First-principles data

We ran r2SCAN+rVV10 on BaMgBiF (P4/nmm) and found that its formation energy is -2.13 eV/atom. When copper(I) phosphate (No. 164) is calculated with r²SCAN, the volume is 11.4 Å³/atom. When Li$_{2}$In$_{2}$SiSe$_{6}$ (010) (No. 9) is calculated with HSE06, as a correction to r2SCAN+rVV10, the ionisation energy by HSE06 is 6.79 eV and the electron affinity by HSE06 is 4.35 eV. When Tl$_{9}$HoTe$_{6}$ (310) (No. 87) is calculated with r2SCAN+rVV10 (remark: perhaps lowered by a distortion), the surface energy is 0.36 J/m2. When HgGa$_{4}$As$_{4}$S (No. 8) is calculated with r2SCAN+rVV10, the volume is 23.0 Å³/atom. When Ba$_{3}$In$_{2}$(PO$_{4}$)$_{4}$ (111) (No. 14) is calculated with r²SCAN (remark: perhaps lowered by a distortion), the surface energy is 0.83 J/m2. We ran r²SCAN on Er$_{3}$Au$_{4}$Al$_{4}$ (No. 71) and found that its bulk modulus is 111 GPa. When the (110) surface of Ti7SnNb8Sb8O48 (P1) is calculated with r²SCAN, the surface energy is 0.89 J/m2. We ran r²SCAN on a neutral Pb vacancy in PbTi2SnO6 (P4mm) (Pb-rich) and found that its formation energy is 2.29 eV. We ran r²SCAN on Ti$_{2}$BN (No. 63) and found that its shear modulus is 164 GPa and its Young's modulus is 401 GPa. We ran r²SCAN on aluminum telluride (010) (No. 9) (remark: perhaps lowered by a distortion) and found that its surface energy is 0.38 J/m2. We ran r²SCAN on PtBe$_{16}$Sn$_{8}$Ge$_{7}$As$_{32}$ (No. 3) and found that its volume is 20.9 Å³/atom. We ran r²SCAN on Cu8Ge3 (C2/m) and found that its shear modulus is 41 GPa and its Young's modulus is 113 GPa. When Bi on Se's site in Zn3BeSe4 (P-43m) is calculated with r2SCAN, against HSE06's band edges, the defect's donor level, below the conduction-band bottom is 2.17 eV, the defect's acceptor level, above the valence-band top is 1.46 eV and the defect's deepest level, from the nearer band edge is 1.46 eV. We ran r²SCAN on V15WC8 (Cm) and found that its magnetic moment is 0.00 μB/atom. We ran r²SCAN on SrAu2F8 (I422) and found that its density is 5.78 g/cm³, its energy above competing phases is 7 meV/atom and its cohesive energy is 3.50 eV/atom. When spinel zinc gallate is calculated with G0W0@r2SCAN, before the exciton, the calculated band gap by G0W0, before the exciton is 5.06 eV. We ran r²SCAN on yttrium borate (No. 63) and found that its volume is 10.9 Å³/atom. When it is measured, the volume is 10.89 Å³/atom (diffraction). When HfCuGe$_{2}$ (No. 129) is calculated with r²SCAN, the elongation of the equilibrium shape is 1, the flatness of the equilibrium shape is 1.01, the share of the equilibrium shape on its main form of face is 20.5 %, the mean surface energy of the equilibrium shape is 1.55 J/m², the formation energy of a 5 nm particle is -0.221 eV per atom and the sphericity of the equilibrium shape is 0.97. We ran r²SCAN on ScGeSi (130) (No. 63) and found that its surface energy is 1.16 J/m2. We ran r²SCAN on MgPd$_{6}$Si$_{4}$ (No. 187) and found that its shear modulus is 41 GPa and its Young's modulus is 113 GPa. When a dilute solid solution of silver in Ti$_{8}$C$_{2}$N (No. 12) is calculated with r²SCAN, the heat of solution of Ag is 2.11 eV, the heat of solution of Ag at saturation is 2.24 eV and the change of volume by one atom of Ag is 0.2 Å³. We ran r2SCAN+rVV10 on Cu$_{2}$HfTe$_{3}$ (No. 12) and found that its density is 7.78 g/cm³, its energy above competing phases is -24 meV/atom and its cohesive energy is 4.29 eV/atom. When Tl$_{2}$CdSiTe$_{4}$ (No. 121) is calculated with HSE06, the calculated least direct gap is 1.06 eV and the calculated band gap with spin-orbit coupling is 0.83 eV.